As<sub>5</sub>Ga<sub>3</sub>In<sub>2</sub> (R3m), -2% biaxial strain in the (0001) plane by DFT-PBE => a-axis length 4.110 angstrom, cell length c 51.95 angstrom, ρ 5.333 g/cm3, average nearest-neighbor distance 2.522 angstrom, minimum distance from In to its nearest neighbors 2.592 angstrom, longest In bond length in the first coordination shell 2.669 angstrom
Cd<sub>3</sub>S<sub>2</sub>Se (P3m1), +1.5% biaxial strain in the (0001) plane by DFT-PBE => a-axis length 4.313 angstrom, cell length c 20.52 angstrom, ρ 4.826 g/cm3, average nearest-neighbor distance 2.597 angstrom, minimum distance from Cd to its nearest neighbors 2.571 angstrom, longest Cd bond length in the first coordination shell 2.689 angstrom
Ge<sub>5</sub>Sn (C2/m) by DFT-PBE => a-axis length 13.86 angstrom, lattice constant b 4.185 angstrom, cell length c 11.82 angstrom, ρ 5.161 g/cm3, average nearest-neighbor distance 2.521 angstrom, β angle of the conventional unit cell 115.2 °
CoFe<sub>2</sub>Ni (Pmmm), +2% biaxial strain in the (100) plane by DFT-PBEsol => a-axis length 2.446 angstrom, lattice constant b 3.547 angstrom, cell length c 5.095 angstrom, ρ 8.614 g/cm3, average nearest-neighbor distance 2.446 angstrom, minimum distance from Ni to its nearest neighbors 2.446 angstrom
gray selenium (Se), -1.2% biaxial strain in the (0001) plane by PBE+D3(BJ) => a-axis length 4.012 angstrom, cell length c 5.168 angstrom, ρ 5.460 g/cm3, average nearest-neighbor distance 2.451 angstrom, minimum distance from Se to its nearest neighbors 2.451 angstrom, longest Se bond length in the first coordination shell 2.451 angstrom [observed: unstrained Se (P3121): a = 4.366, c = 4.954 Å (diffraction); unstrained Se (hexagonal, P3121): density = 4.8 g/cm³ (300 K)]
Al<sub>7</sub>Co<sub>3</sub>Mg<sub>3</sub> (P6<sub>3</sub>/mmc) by DFT-PBE => a-axis length 7.919 angstrom, cell length c 7.422 angstrom
CHf<sub>4</sub>N<sub>3</sub> (C2/m), started as C2/m (form 1) by DFT-r2SCAN => a-axis length 10.17 angstrom, lattice constant b 4.534 angstrom, cell length c 9.095 angstrom, ρ 13.60 g/cm3, average nearest-neighbor distance 2.251 angstrom, β angle of the conventional unit cell 116.6 °
S<sub>3</sub>SeSn<sub>2</sub> (P3m1) by PBE+D3(BJ) => a-axis length 3.706 angstrom, cell length c 11.68 angstrom, ρ 4.930 g/cm3, average nearest-neighbor distance 2.609 angstrom
N<sub>8</sub>Nb<sub>5</sub>Ta<sub>3</sub> (Pm), at 4 GPa by DFT-PBEsol => a-axis length 5.093 angstrom, lattice constant b 5.509 angstrom, cell length c 5.889 angstrom, ρ 11.25 g/cm3, average nearest-neighbor distance 2.177 angstrom, minimum distance from N to its nearest neighbors 2.171 angstrom
GePd<sub>2</sub> (P6<sub>3</sub>/mmc) by DFT-PBE => a-axis length 4.319 angstrom, cell length c 5.696 angstrom, ρ 10.30 g/cm3, average nearest-neighbor distance 2.612 angstrom [observed: GePd2 (Fe2P type, P-62m): density = 10.69 g/cm³ (X-ray density)]
HfTaCSi (R3m), -1.2% biaxial strain in the (0001) plane by DFT-PBE => a-axis length 3.168 angstrom, cell length c 20.35 angstrom, ρ 11.25 g/cm3, average nearest-neighbor distance 2.347 angstrom, minimum distance from C to its nearest neighbors 2.191 angstrom, longest C bond length in the first coordination shell 2.249 angstrom
NbS<sub>4</sub>W (P-6m2), +1% biaxial strain in the (0001) plane by PBE+D3(BJ) => a-axis length 3.256 angstrom, cell length c 11.96 angstrom, ρ 6.123 g/cm3, average nearest-neighbor distance 2.442 angstrom, minimum distance from Nb to its nearest neighbors 2.455 angstrom, longest Nb bond length in the first coordination shell 2.455 angstrom
D022-Ga<sub>3</sub>Ti by DFT-PBE => a-axis length 3.803 angstrom, cell length c 8.813 angstrom, ρ 6.699 g/cm3, average nearest-neighbor distance 2.689 angstrom, minimum distance from Ti to its nearest neighbors 2.689 angstrom, longest Ti bond length in the first coordination shell 2.910 angstrom [observed: a = 3.789, c = 8.734 Å (D022)]
westerveldite (AsFe), +3% biaxial strain in the (001) plane by DFT-PBEsol => a-axis length 5.544 angstrom, lattice constant b 3.315 angstrom, cell length c 5.825 angstrom, ρ 8.112 g/cm3, average nearest-neighbor distance 2.324 angstrom, minimum distance from Fe to its nearest neighbors 2.324 angstrom [observed: AsFe (Pnma): a = 5.456, b = 3.328, c = 6.031 Å (4 K, neutron powder diffraction, on the paper's own axes); unstrained AsFe (Pnma): density = 7.83 g/cm³]
Cl<sub>7</sub>K<sub>3</sub>Mn<sub>2</sub> (I4/mmm) by DFT-PBE => a-axis length 5.063 angstrom, cell length c 25.62 angstrom, ρ 2.403 g/cm3, average nearest-neighbor distance 2.699 angstrom [observed: a = 5.027, c = 25.325 Å (Cl7K3Mn2 type, tetragonal, X-ray powder diffraction), density = 2.45 g/cm³ (Cl7K3Mn2 type, tetragonal, pycnometry)]
Br<sub>6</sub>K<sub>3</sub>La (Fm-3m) by DFT-r2SCAN => a-axis length 11.99 angstrom, ρ 2.834 g/cm3, average nearest-neighbor distance 3.192 angstrom
Cd2Zn6S5Se3 (P3m1), +1% biaxial strain in the (11-20) plane by DFT-PBEsol => a-axis length 3.948 angstrom, cell length c 26.27 angstrom, ρ 4.798 g/cm3, average nearest-neighbor distance 2.387 angstrom, minimum distance from Se to its nearest neighbors 2.433 angstrom, longest Se bond length in the first coordination shell 2.623 angstrom
GaInSTe (Pm) by DFT-PBE => a-axis length 6.115 angstrom, lattice constant b 4.090 angstrom, cell length c 9.932 angstrom, ρ 4.603 g/cm3, average nearest-neighbor distance 2.552 angstrom, β angle of the conventional unit cell 91.33 °
Pb4SeTe3 (P4/mmm) by DFT-PBEsol => a-axis length 4.500 angstrom, cell length c 12.74 angstrom, ρ 8.305 g/cm3, average nearest-neighbor distance 3.141 angstrom
H<sub>3</sub>Mg<sub>3</sub>N (Pm-3m) by DFT-PBEsol => a-axis length 4.189 angstrom, ρ 2.031 g/cm3, average nearest-neighbor distance 2.095 angstrom
As<sub>4</sub>CZr<sub>4</sub> (I4/mmm) by DFT-PBEsol => a-axis length 4.639 angstrom, cell length c 21.56 angstrom, ρ 4.843 g/cm3, average nearest-neighbor distance 2.505 angstrom, minimum distance from Zr to its nearest neighbors 2.320 angstrom, longest Zr bond length in the first coordination shell 2.612 angstrom
gamma-NOTa, -1.6% uniaxial strain along [001] by DFT-PBEsol => a-axis length 13.07 angstrom, lattice constant b 3.876 angstrom, cell length c 6.591 angstrom, ρ 8.748 g/cm3, average nearest-neighbor distance 1.944 angstrom, minimum distance from N to its nearest neighbors 1.924 angstrom [observed: NOTa (C2/m): a = 12.931, b = 3.874, c = 6.698 Å (powder X-ray diffraction, on the paper's own axes)]
B2 AlNi (Pm-3m), at 4 GPa by DFT-PBEsol => a-axis length 2.842 angstrom, ρ 6.200 g/cm3, average nearest-neighbor distance 2.461 angstrom, minimum distance from Ni to its nearest neighbors 2.461 angstrom, longest Ni bond length in the first coordination shell 2.461 angstrom, volume strain ε<sub>V</sub> -2.182 % [observed: AlNi (CsCl type (B2), Pm-3m) at ambient pressure: a = 2.886 Å; AlNi (Pm-3m) at ambient pressure: density = 5.86 g/cm³]
arsenolamprite (As), at 2 GPa by PBE+D3(BJ) => a-axis length 3.741 angstrom, lattice constant b 10.63 angstrom, cell length c 4.151 angstrom, ρ 6.030 g/cm3, average nearest-neighbor distance 2.480 angstrom, shortest distance between arsenic and a neighbouring atom 2.480 angstrom [observed: As (Cmce): a = 3.63, b = 10.96, c = 4.45 Å (diffraction, on the paper's own axes); As (arsenolamprite, Cmce) at ambient pressure: density = 5.577 g/cm³ (calculated from X-ray cell)]
Al<sub>4</sub>NiPt<sub>3</sub> (R3) by DFT-PBEsol => a-axis length 6.818 angstrom, cell length c 8.321 angstrom, ρ 11.18 g/cm3, average nearest-neighbor distance 2.510 angstrom
CuMnHf2F11 (C2/m) by PBE+U => a-axis length 9.081 angstrom, lattice constant b 6.994 angstrom, cell length c 7.826 angstrom, β angle of the conventional unit cell 116.9 °
YSc5GaN7 (Cm), +1.6% biaxial strain in the (001) plane by DFT-PBEsol => a-axis length 10.72 angstrom, lattice constant b 3.229 angstrom, cell length c 9.534 angstrom, ρ 4.878 g/cm3, average nearest-neighbor distance 2.200 angstrom, minimum distance from Ga to its nearest neighbors 2.094 angstrom
O<sub>8</sub>Ti<sub>3</sub>Zr (P2/m), -1% biaxial strain in the (010) plane by DFT-r2SCAN => a-axis length 4.607 angstrom, lattice constant b 3.063 angstrom, cell length c 9.235 angstrom, ρ 4.624 g/cm3, average nearest-neighbor distance 1.956 angstrom, minimum distance from O to its nearest neighbors 1.939 angstrom
Cd5ZnO6 (P-3m1) by DFT-PBEsol => a-axis length 3.267 angstrom, cell length c 16.13 angstrom, ρ 8.056 g/cm3, average nearest-neighbor distance 2.303 angstrom, minimum distance from Zn to its nearest neighbors 2.196 angstrom, longest Zn bond length in the first coordination shell 2.196 angstrom
GdIn<sub>4</sub>Mn (Cmcm) by PBE+U => a-axis length 4.575 angstrom, lattice constant b 17.09 angstrom, cell length c 7.332 angstrom
Ge2Si3C3Sn2 (R3m) by rev-vdW-DF2 => a-axis length 3.320 angstrom, cell length c 53.16 angstrom, ρ 4.937 g/cm3, average nearest-neighbor distance 2.077 angstrom
GeSc<sub>4</sub>SnTe<sub>8</sub> (C222), +3% biaxial strain in the (001) plane by DFT-PBE => a-axis length 8.698 angstrom, lattice constant b 12.23 angstrom, cell length c 8.274 angstrom, ρ 5.254 g/cm3, average nearest-neighbor distance 2.940 angstrom, minimum distance from Ge to its nearest neighbors 2.923 angstrom